Simulation summary

Crystal; Space group; Method; Remark; Theoretical band gap [eV]; experiment
KInSe2; #122; HSE06; -; 2.3; KInSe2 (C2/c): optical gap = 2.71 eV (at an unstated temperature, from a Tauc plot of absorption, on a film)
Ag3PO4; P-43n; HSE06; -; 1.8; -
Ca3Ga(BO3)3; R-3; HSE06; -; 6.6; -
KH; Fm-3m; HSE06; -; 4.5; -
Bi7Ta3O18; #1; an optimally tuned hybrid with spin-orbit coupling; -; 3.5; -
tetragonal scheelite BiVO4; #88; HSE06; -; 3.3; -
KSbS2; #15; HSE06; -; 2.3; band gap = 1.67 eV (polycrystal, 300 K, database entry flagged as not calculated)
Bi2Sn3Se6; #63; optB86b-vdW; -; 0.0; -
RbNa2AuO2; #58; r2SCAN; -; 2.6; -
Al2S3; Imm2; HSE06; -; 3.0; Al2S3 (P61): band gap = 4.1 eV
ZnBe3Se4; I-42m; HSE06; -; 3.5; -
SnVO4; #65; HSE06; -; 2.7; -
BiInS3; P21/m; DD-r2SCANH with spin-orbit coupling; -; 1.2; BiInS3 (Pnma): band gap = 1.3 eV (film, 500 nm, optical absorption)
Ba4AsBr5; #71; r2SCAN; -; 1.8; -
BaLa2Ta2N6; #139; r2SCAN; -; 0.0; -
CaAl2Se2S2; #66; HSE06; -; 4.3; -
rutile WO2; #136; r2SCAN; -; 0.0; -
Sm2PtGe2; #12; r2SCAN; 4f levels left out; 0.0; -
Li2Pt2H5; Imma; r2SCANh; -; 0.0; -
Sr3(SeO3)2Cl2; #5; r2SCAN; -; 4.7; -
trirutile MgSb2O6; -; DD-RSH-CAM with spin-orbit coupling; -; 4.8; optical gap = 4.3 eV (powder, optical)
TbTl; Pm-3m; r2SCAN+rVV10; 4f levels left out; 0.0; -
RbCu2Br3; #63; DD-r2SCANH with spin-orbit coupling; -; 4.6; -
GdHfF7; #4; HSE06; -; 9.2; -
Ca2Pt2Ge; C2/c; r2SCAN; -; 0.0; -
Ruddlesden–Popper Ba3Zr2O7; -; HSE06; -; 4.7; -
antiperovskite Li3OBr; #221; HSE06; -; 5.9; -
CuBe2GaSe4; #82; HSE06; -; 2.5; -
LiCuTe; F-43m; HSE06; -; 2.0; -
Rb3TlF6; #139; HSE06; -; 4.9; -
BaMg2O3; #164; HSE06; -; 2.8; -
alpha-Fe2O3; R-3c; r2SCAN+U; -; 2.4; band gap = 2.2 eV (α, pure)